Calculated properties

1. CrB-type yttrium monosilicide: DFT (r2SCAN) V/N 21.7 Å^3/atom
2. fcc Ca (Fm-3m), +3% uniaxial strain along [111], other dimensions held: SCAN N(E) within ~0.2 eV of E_F 1.161 states/eV per atom, mean Fermi velocity ⟨v_F⟩ 4.584 10⁵ m/s, polarization-averaged intraband plasma energy 4.742 eV, free-carrier plasma energy in the ab plane 4.800 eV, Drude plasma energy ħω_p along the c axis 4.624 eV, direction-averaged ρλ 12.40 10⁻¹⁶ Ω m²
3. Co1 Fe1 Ni2 (P4/mmm), +1% biaxial strain in the (001) plane: DFT (r2SCAN) (remark: without LO-TO splitting) maximum zone-center phonon frequency (no LO-TO splitting) 291 1/cm
4. famatinite (Cu3SbS4), +0.8% biaxial strain in the (100) plane: hybrid DFT (HSE06) (remark: doubtful) calculated electronic band gap 0.78 eV [observed: unstrained Cu3SbS4 (famatinite, I-42m): band gap 0.74 eV (298 K)]
5. AuHSe (Aem2): PET-OMat-S+D3(BJ) (machine-learned potential) frequency of the highest optical mode at Γ in the computed cell 2232 1/cm
6. Cd1 Ir1 Ni1 Zr1 (F-43m): r2SCAN-L ΔH_f -0.39 eV atom⁻¹
7. Cd5 S3 Te2 (I-4m2): LAK electron effective mass m* 0.13 mₑ
8. As2 Bi2 Hg1 In1 (Pm): DFT (PBEsol) wavenumber of the lowest-lying optical phonon at the Brillouin zone centre (negative if imaginary) 34.49 1/cm
9. Ag2 Se2 Sr1 (I4/mmm): MS2 ΔH_f -0.83 eV atom⁻¹
10. zinc silicate (Zn2SiO4) (Imma): HISS V/N 9.6 Å^3/atom [observed: Zn2SiO4 (R-3): volume 12.46 Å³/atom (diffraction)]
11. Co4 Ni1 Ti1 (F-43m): RPA@PBEsol (remark: doubtful: it includes the strain energy of another functional's geometry) ΔH_f -0.07 eV atom⁻¹
12. Zr2N (P42/mnm): DFT (PBEsol) V/N 15.7 Å^3/atom
13. Al1 Pt1 (Pmma), on the lattice of CoPt: DFT (r2SCAN) mean NN distance 2.576 Å, mean distance between the aluminum site and the 12 closest atoms 2.676 Å
14. Al3 Co2 Ni1 (C2/m), -4.5% biaxial strain in the (001) plane: hybrid DFT (HSE06) (remark: without LO-TO splitting) maximum zone-center phonon frequency (no LO-TO splitting) 461 1/cm
15. Cd2 Ga1 Na1 Se4 (Pmn21): LAK (remark: doubtful: it includes the strain energy of another functional's geometry) ΔH_f -0.92 eV atom⁻¹
16. F6 Mg1 Zn2 (P-31m): DFT (r2SCAN) electron effective mass m* 0.50 mₑ
17. Ca1 Se4 Si1 Tl2 (I-42m): DFT (r2SCAN) orientationally averaged effective hole mass (harmonic average) 0.638 mₑ
18. Al1 Ba1 Mg1 (I4/mmm): PET-OMAD-S (machine-learned potential) (remark: without LO-TO splitting) maximum zone-center phonon frequency (no LO-TO splitting) 290 1/cm
19. Ga1 Ir1 Rh1 Zn1 (F-43m): hybrid DFT (HSE06) V/N 13.5 Å^3/atom
20. Ga2 In1 N6 Sc2 Y1 (Cm): DFT (PBEsol) V/N 12.2 Å^3/atom
21. Re3Ga (Fm-3m): HISS incompressibility 351 GPa
22. Ru3Al2Si (P4/mmm): HSE12 calculated electronic band gap 0.00 eV
23. La6 Mo1 O12 (R-3): TM orientationally averaged effective hole mass (harmonic average) 2.833 mₑ
24. Ge2 Ni3 Ru3 Si1 (P-62m): PBEsol+DMFT maximum long-time d-shell magnetic moment in the paramagnetic phase 0.151 μB, maximum instantaneous local moment of a d shell 1.493 μB, ratio of the quasiparticle effective mass to the band mass 1.312